Computed values

Compound; Symmetry; Method; Average volume per atom [Å³ per atom]; observed
triclinic Hf11N12; P-1, triclinic; r2SCAN+rVV10; 11.9; -
orthorhombic ZrGe2 (zirconium digermanide); Fddd, orthorhombic; r2SCAN meta-GGA; 18.1; ZrGe2 (Cmcm): volume 17.78 Å³/atom (diffraction)
Sr3Cu4Ge4; Immm; r2SCAN+rVV10; 20.6; -
rhombohedral Gd3InO6; R-3, rhombohedral; r2SCAN+rVV10; 14.9; -
orthorhombic WMoB; Fmmm, orthorhombic; r2SCAN meta-GGA; 12.2; -
cubic Co17Ni12; I-43m, cubic; r2SCAN meta-GGA; 10.8; -
orthorhombic Sc23Al40SbO96; C222, orthorhombic; r2SCAN meta-GGA; 10.0; -
orthorhombic Mn2ZnN; Cmcm, orthorhombic; r2SCAN meta-GGA; 11.8; -